crystal; symmetry; case; method; remark; result; expt.
Y2Sc2AlN5; Cm; uniaxially strained by -2.4% along [100]; GGA-PBEsol; -; "orientationally averaged effective hole mass (harmonic average) 0.468 m0; strain energy 7.400 meV per atom; uniaxial stress (+ tensile, − compressive) -8.225 GPa"; -
ZrGeO4 (zirconium germanate); I-4m2; -; r²SCAN; without LO-TO splitting; maximum zone-center phonon frequency (no LO-TO splitting) 735 cm⁻¹; ZrGeO4 (I41/a): highest zone-centre phonon = 802 cm⁻¹ (powder, Raman spectroscopy)
rocksalt zirconium carbide; Fm-3m; -; PET-MAD-S 1.6 (machine-learned potential); -; average volume per atom 13.2 Å³ per atom; volume = 12.98 Å³/atom (298 K, diffraction)
ordered Sb2S1.5Se1.5; P2_1/m; (001)-plane biaxial strain: -1%; PET-MAD-S 1.6+D3(BJ) (machine-learned potential); -; "strain energy 1.088 meV per atom; mean in-plane stress σ∥ (positive = tensile) -0.673 GPa"; -
CuMg; Pm-3m; +1.5% shear strain between [001] and [110]; GGA-PBEsol; without LO-TO splitting; maximum zone-center phonon frequency (no LO-TO splitting) 251 cm⁻¹; -
Li2TaNbO6; R-3; +3% [11-20]/[1-100] shear strain; SevenNet-l3i5+D3(BJ) (machine-learned potential); -; "strain energy 2.765 meV per atom; shear component of the stress tensor 2.741 GPa"; -
LaCu2In; Fm-3m; -; DFT-LDA; -; calculated energy band gap 0.00 eV; -
In2PAs; Pmn21; +1.5% shear strain between [010] and [001]; r²SCAN; -; "nearest-neighbor distance averaged over all atoms 2.579 Å; minimum distance from In to its nearest neighbors 2.555 Å; maximum first-shell bond length around indium 2.643 Å"; -
Ge7Si3; Imm2; -; GGA-PBEsol; -; average electron effective mass 0.25 m0; -
CdHfBr6; R3; -; PBE+D3(BJ); -; "shear modulus (VRH average) 6.98 GPa; E_Hill 17.67 GPa; elastic constant C11 28.26 GPa; elastic constant C12 11.52 GPa; elastic constant C13 4.14 GPa"; -
Sr2TiSnO6; I4/m; uniaxially strained by +0.75% along [001]; rigid-ion Morse (force field); doubtful; "strain energy 0.439 meV per atom; uniaxial stress (+ tensile, − compressive) 1.411 GPa"; -
Sn3CO8; C2; -; SevenNet-0+D3(BJ) (machine-learned potential); -; average volume per atom 12.7 Å³ per atom; -
YLuO3; P3m1; -; r²SCAN; -; average electron effective mass 0.81 m0; -
InGaSSe; R3m; -; r²SCAN+D3(BJ); -; ΔEf -0.69 eV per atom; -
Sr5Al9; R-3m; (0001)-plane biaxial strain: -1%; PET-OMAD-S (machine-learned potential); -; average volume per atom 24.1 Å³ per atom; unstrained Sr5Al9 (R-3m): volume = 25.47 Å³/atom (diffraction)
HfPtS2Se2; Pm; +2.25% [010]/[100] shear strain; PET-OMAD-S+D3(BJ) (machine-learned potential); -; "strain energy 0.848 meV per atom; shear component of the stress tensor 0.584 GPa"; -